Simulation summary

[r²SCAN+D3(BJ)] ordered Zr0.5Ti0.5O2 (100) (Pmma), 5.8 Å thick: electron affinity = 4.0 eV
[PBE] Al2PAs (R3m), (11-20) surface, 11.9 Å film: electron affinity = 4.4 eV
[PW91] GeBi2Te4 (R-3m), 2D slab, 2-layer stack: electron affinity = 3.7 eV
[r2SCAN] ordered GeS0.2Te0.8 (010) (Cm), 4.1 Å thick: electron affinity = 4.0 eV
[HSE06@PBE] ordered Ba0.5Sr0.5F2 (11-20) (R-3m), 6.5 Å thick: electron affinity = 0.8 eV
[HSE06@PBE] molybdenum trioxide-II (P21/m), 2D slab, 2-layer stack: electron affinity = 6.3 eV; vs measured: MoO3 (Pnma): electron affinity = 6.4 eV
[HSE06] BiSeI (bismuth selenoiodide) (Pnma), (010) surface plane, 4.2 Å thick: electron affinity = 4.0 eV; vs measured: BiSeI (Pnma): electron affinity = 4.1 eV (film, UPS ionisation energy minus the measured optical gap)
[PBE] ordered Al0.75Ga0.25Se, 2D slab (remark: doubtful): electron affinity = 3.7 eV
[PBE] wurtzite indium antimonide (10-10), 4.0 Å thick: electron affinity = 3.7 eV; vs measured: InSb (F-43m): electron affinity = 4.59 eV (300 K)
[HSE06] rutile TiO2 (P42/mnm), (110) surface, 13.0 Å film: electron affinity = 4.8 eV; vs measured: TiO2 (rutile, P42/mnm): electron affinity = 3.9 eV (approximate)
[r2SCAN] ordered Ba0.5Sr0.5Cl2 (101) (P4/mmm), 4.1 Å thick: electron affinity = 1.6 eV
[PBE] Li2HfF6 (P-31m), (11-20) surface, 10.1 Å film: electron affinity = 2.8 eV
[LDA] HgS (mercury sulfide), (110)-oriented film, roughly 10 angstroms thick: electron affinity = 5.3 eV
[PBE+rVV10L] Ge2Sb2Te5 (GST) (Cm), (010) surface plane, 6.0 Å thick: electron affinity = 3.8 eV
[HSEsol] scheelite-type silver perrhenate (001), 8.7 Å thick: electron affinity = 4.9 eV
[HSE06@PBE] ordered GaTe0.75S0.25, 2D slab (remark: doubtful): electron affinity = 4.2 eV
[PBE] RbK5Cl6 (010) (C2/m), 6.7 Å thick: electron affinity = 1.6 eV
[PBE] MgCd2S3 (010) (Imm2), 18.4 Å thick: electron affinity = 4.4 eV
[PBEsol+D3] ordered In0.5Ga0.5Se (P3m1), 2D slab, 3-layer stack (remark: doubtful): electron affinity = 4.4 eV
[LDA] HfSn2SSe5 (Cm), 2D slab, 2-layer stack (remark: doubtful): electron affinity = 5.7 eV
[PBE+D3(BJ)] LaOBiS2 (P4/nmm), sheet, 2 layers: electron affinity = 4.5 eV
[HSE06] r-boron nitride (R3m), 2D slab, thickness 1 layer: electron affinity = 1.0 eV; vs measured: BN (cubic, F-43m): electron affinity = -0.3 eV
[PBE+D3(BJ)] ordered W0.5Mo0.5Se2 (Pm), 2D slab, 4-layer stack (remark: doubtful): electron affinity = 4.0 eV
[PBEsol] ordered Hg0.5Zn0.5Se0.5Te0.5 (11-20) (P3m1), 6.5 Å thick: electron affinity = 4.1 eV